Simulation summary

monoclinic Li$_{2}$YInSeS$_{3}$ (No. 6) by PBEsol → conduction-band effective mass 0.41 m₀
Mn2CoMoO6 (R3) by r2SCAN-L (remark: doubtful) → density of states N(E) averaged over approximately E$_{F}$ ± 0.2 eV 0.255 states/eV per atom, electron spin polarization in an energy window around E$_{F}$ -99.11 %, maximum spin magnetic moment on a single atom 2.296 μ_B
ZrTi2S5Se (P3m1) by HSE06+D3(BJ) → C$_{33}$ 63.06 GPa, C$_{44}$ 20.76 GPa, Poisson's ratio ν$_{H}$ in the Hill approximation 0.196
α-Zr (No. 194), +1.5% shear strain between [11-20] and [0001] by r2SCAN → total EPC strength λ 0.544, mean free path l$_{e}$ of conduction electrons at 300 K 3.817 nm [experiment: unstrained Zr (P63/mmc): electron–phonon coupling constant 0.41 (empirical value)]
Hf2ZrC3 (I4/mmm) by r2SCAN → a-axis lattice constant 3.298 Å, lattice constant c 13.99 Å, crystallographic density D$_{x}$ 10.56 g/cm^3, average nearest-neighbor distance 2.318 Å
wolframite-type InVO$_{4}$, +1.5% biaxial strain in the (100) plane by PBEsol → frequency of the lowest Γ-point optical mode (negative values denote imaginary frequencies) 82.94 cm-1, ⟨ε$_{∞}$⟩ 6.987, direction-averaged n(0) 2.643
monoclinic Cd$_{2}$ZnSeTeS (No. 9) by r2SCAN+D4 (remark: doubtful: it includes the strain energy of another functional's geometry) → enthalpy of formation -0.72 eV atom⁻¹
cubic ordered Ba$_{0.5}$Sr$_{0.5}$NiO$_{3}$ (No. 225) by r2SCAN → enthalpy of formation -1.69 eV atom⁻¹
tetragonal Ti$_{4}$Fe (No. 87), at 6 GPa by PBEsol → a-axis lattice constant 6.968 Å, lattice constant c 2.935 Å, crystallographic density D$_{x}$ 5.764 g/cm^3, average nearest-neighbor distance 2.507 Å
tetragonal HfRuCuSi$_{2}$ (No. 119) by MACE-MPA-0 (machine-learned potential) → frequency of the lowest Γ-point optical mode (negative values denote imaginary frequencies) 90.40 cm-1
hexagonal Cs$_{3}$AsO$_{4}$ (No. 173) by DD-PBE0+SOC → theoretical minimum direct band gap 6.199 eV
trigonal ordered BeHg$_{0.5}$Zn$_{0.5}$S$_{2}$ (No. 156) by r2SCAN → harmonic mean of the directional hole effective masses 0.598 m₀
orthorhombic TiCuZnGa (No. 47) by MS-B86bl → enthalpy of formation -0.30 eV atom⁻¹
Ba3La4Se9 (R3) by r2SCAN → theoretical bandgap 2.47 eV
monoclinic Ba$_{2}$V$_{3}$O$_{9}$ (No. 4), +1% biaxial strain in the (001) plane by HSE06 → volume 15.3 A^3/atom [experiment: unstrained Ba2V3O9 (P21): volume 14.70 Å³/atom (diffraction)]
rhombohedral ordered ZnS$_{0.5}$Se$_{0.5}$ (No. 160), +1% biaxial strain in the (0001) plane by r2SCAN-L → volume 21.5 A^3/atom